Simulation summary

We ran r²SCAN on trigonal Ga4Al2PSb5 (P3m1) and found that its cell volume per atom is 28 Å3/atom.
When cubic BaSi2 is calculated with MACE-MPA-0 (machine-learned potential), the cell volume per atom is 25 Å3/atom. In experiments on BaSi2 (P-3m1), the volume is 25.20 Å³/atom (diffraction).
We ran r²SCAN+D3(BJ) on Mo and found that its cell volume per atom is 15 Å3/atom. Experiment gives Mo (Im-3m) a volume of 15.59 Å³/atom (diffraction).
When TiTaGe2As2 (P4mm) is calculated with GGA-PBEsol, the cell volume per atom is 16 Å3/atom.
When monoclinic SnBr2 (C2/m) (external pressure of 4 GPa) is calculated with r²SCAN+rVV10, the cell volume per atom is 28 Å3/atom.
When orthorhombic W5Au (Cmmm) is calculated with GGA-PBEsol, the cell volume per atom is 16 Å3/atom.
When RuIr3 (Pmmm) is calculated with r²SCAN+SOC, the cell volume per atom is 14 Å3/atom.
When tetragonal Cu2CdTiS4 (I-42m) is calculated with GGA-PBEsol, the cell volume per atom is 20 Å3/atom.
When monoclinic La2Fe2Al2C (C2/m) (+1.6% isotropic strain within the (001) plane) is calculated with GGA-PBEsol, the cell volume per atom is 19 Å3/atom.
When hexagonal ordered Sc2In0.5Al0.5 (P-6m2) is calculated with DFT-LDA, the cell volume per atom is 21 Å3/atom.
When trigonal Cu4In3GaO8 (P-3m1) is calculated with GGA-PBEsol, the cell volume per atom is 13 Å3/atom.
When triclinic MgZnCdSe3 (P1) is calculated with SOGGA, the cell volume per atom is 25 Å3/atom.
When Pd3Ga2 (I4/mmm) is calculated with SCAN+rVV10, the cell volume per atom is 14 Å3/atom.
When monoclinic ordered Sn0.875Ge0.125 (Cm) (external pressure of 6 GPa) is calculated with r²SCAN+SOC, the cell volume per atom is 30 Å3/atom.
When tetragonal ordered GaSb0.4As0.6 (I-4m2) is calculated with TM (remark: doubtful: the cell isn't fully relaxed), the cell volume per atom is 25 Å3/atom.
We ran EAM (force field) on TiAl6 (C2/m) and found that its cell volume per atom is 17 Å3/atom.
When orthorhombic InAl3P2As2 (Amm2) (+3.6% axial strain in the [100] direction) is calculated with DFT-LDA, the cell volume per atom is 23 Å3/atom.
When NaBO2 (Cmc21) (+1.5% uniaxial strain along [010]) is calculated with PET-OMat-S+D3(BJ) (machine-learned potential) (remark: doubtful: it relaxed to a cell whose proportions differ from the given one's by over 8%), the cell volume per atom is 13 Å3/atom. As measured, unstrained NaBO2 (R-3c) has a volume of 11.08 Å³/atom (diffraction).
We ran BLYP on tetragonal AgIr7 (P4/mmm) and found that its cell volume per atom is 16 Å3/atom.
We ran r²SCAN on NiAs-type PtSn (+1.5% isotropic strain within the (0001) plane) and found that its cell volume per atom is 21 Å3/atom. Experiment gives unstrained PtSn (P63/mmc) a volume of 19.78 Å³/atom (diffraction).
When SnPbSi6 (P-42m) is calculated with HSE, the cell volume per atom is 24 Å3/atom.
When monoclinic Mg2Pd3Sb (C2/m) is calculated with SevenNet-l3i5 (machine-learned potential), the cell volume per atom is 17 Å3/atom.
We ran rSCAN on hexagonal TiO (P-62m) (+1.5% isotropic strain within the (0001) plane) and found that its cell volume per atom is 10 Å3/atom. As measured, unstrained TiO (Fm-3m) has a volume of 9.89 Å³/atom (diffraction).
We ran r²SCAN on orthorhombic ordered Sn0.125Ge0.625Si0.25 (Cmm2) (+3% isotropic strain within the (001) plane) and found that its cell volume per atom is 24 Å3/atom.